Calculated properties

alpha-GaN(10-10), 5.6 Å film / HSE06@PBE / calculated smallest direct gap 3.100 eV; vs expt.: bulk GaN (P63mc): band gap 3.4 eV (bulk)
MgZn4S5 (Imm2), (100) surface, 5.7 Å film / HSE06@PBE / calculated smallest direct gap 3.735 eV
MgSiO3(100) (C2/m, No. 12), 12.6 Å film / PBE / calculated smallest direct gap 4.615 eV; vs expt.: bulk MgSiO3 (enstatite, Pbca): band gap 8.8 eV (300 K, normal-incidence specular reflectance)
zinc-blende AlAs(110), 8.0 Å film / LDA / calculated smallest direct gap 1.569 eV; vs expt.: bulk AlAs (zinc blende, F-43m): smallest direct gap 2.9 eV (photoresponse of surface barrier contact)
Al2PAs (P3m1), (11-20) surface, 5.9 Å film / LDA / calculated smallest direct gap 1.369 eV
Si2GeSn(11-20) (P3m1, No. 156), 8.1 Å film, hydrogen-capped / PBEsol / calculated smallest direct gap 1.540 eV
LaSbO4(010) (Pbcn, No. 60), 12.9 Å film / HSE06@PBE / calculated smallest direct gap 4.412 eV
Al5GaAs6(10-10) (P31m, No. 157), 12.1 Å film / PBEsol / calculated smallest direct gap 1.628 eV